First-principles data

- Ag₂As₂HgMgS₆ (No. 1), uniaxially strained by +0.75% along [100]: HSE06+D3(BJ) computed lowest direct bandgap 2.541 eV
- C₂SiTi (No. 186), (0001) in-plane biaxial strain of -2%: GGA-PBEsol computed lowest direct bandgap 0.762 eV
- wurtzite InN (P63mc): HSE computed lowest direct bandgap 0.385 eV [expt.: band gap 0.68 eV (300 K, direct)]
- AlPS4 (P-42c): r²SCAN computed lowest direct bandgap 3.185 eV
- AlInN₂ (No. 187), cell parameters taken from GaAlN₂: GGA-PBE computed lowest direct bandgap 1.923 eV [expt.: Al0.5In0.5N (alloy, wurtzite, P63mc): optical gap 2.56 eV (film, sputtered on sapphire, degenerate n-type 10^20-10^21 cm-3, Burstein-Moss shifted)]
- MoWS4 (P-6m2): rev-vdW-DF2 computed lowest direct bandgap 1.511 eV [expt.: Mo0.5W0.5S2 (alloy, 2H, P63/mmc): smallest direct gap 1.94 eV (80 K, reflectance spectroscopy)]
- cubic perovskite yttrium monoaluminate: HSE06@PBE computed lowest direct bandgap 5.376 eV
- anti-K2NiF4-type As₂Ca₄O: HSE computed lowest direct bandgap 2.222 eV
- Mo₃S₂Se₆W (No. 8), (100) in-plane biaxial strain of -3%: GFN1-xTB (tight binding) (remark: doubtful: it relaxed to a cell whose proportions differ from the given one's by over 8%) computed lowest direct bandgap 1.250 eV
- CdO₈W₂Zn (No. 3): LAK computed lowest direct bandgap 3.644 eV
- HfSnSi2O8 (I-4m2), -1.5% uniaxial strain along [001]: HSE06@PBE computed lowest direct bandgap 4.863 eV
- SSeSn, ultrathin sheet, -1% in-plane biaxial strain: GGA-PBEsol computed lowest direct bandgap 1.353 eV
- 1T-stannic selenide (No. 164), -2.25% uniaxial deformation along [0001], cell otherwise fixed: HSE computed lowest direct bandgap 1.244 eV [expt.: unstrained SnSe2 (CdI2 type, P-3m1): smallest direct gap 1.97 eV (single crystal, 77 K, allowed direct transitions, optical absorption edge)]
- MgO₄SnZn₂ (No. 8), uniaxially strained by +4.5% along [001]: LDA computed lowest direct bandgap 1.538 eV
- S₄SnZr, ultrathin sheet, cell parameters taken from ZrSnSe₄: HSE computed lowest direct bandgap 1.652 eV
- Al3As2Sb (Imm2), +2.4% uniaxial strain along [100]: GW (G0W0 from PBE) computed lowest direct bandgap 1.774 eV
- MgZnSi2O6 (Cm), +1% biaxial strain in the (100) plane: PBE0@PBE computed lowest direct bandgap 6.341 eV
- InGa3O6 (R3), -1.5% biaxial strain in the (0001) plane: HSE06@PBE computed lowest direct bandgap 4.315 eV [expt.: In0.5Ga1.5O3 (alloy, monoclinic beta-Ga2O3 type (dominant), C2/m): band gap 4.55 eV (film)]
- Li2CdZnP2 (R3m): GGA-PBE computed lowest direct bandgap 0.885 eV
- MgZnSn2O6 (R3), +2% biaxial strain in the (11-20) plane: HSE06@PBE computed lowest direct bandgap 3.444 eV
- BiNaO₆Pb₂ (No. 99): r²SCAN computed lowest direct bandgap 1.091 eV
- alpha-zinc(II) sulfate: HSE06@PBE (remark: doubtful: the cell may not be fully relaxed) computed lowest direct bandgap 6.256 eV
- Na₈O₁₂SnTi₃ (No. 5), at a pressure of 2 GPa: LDA computed lowest direct bandgap 2.948 eV
- Ga3AlN4 (Amm2), +2% uniaxial strain along [010]: GW (G0W0 from PBE) computed lowest direct bandgap 3.259 eV [expt.: Ga3AlN4 (alloy, P63mc): band gap 3.95 eV (film, 106 nm, 300 K, spectroscopic ellipsometry)]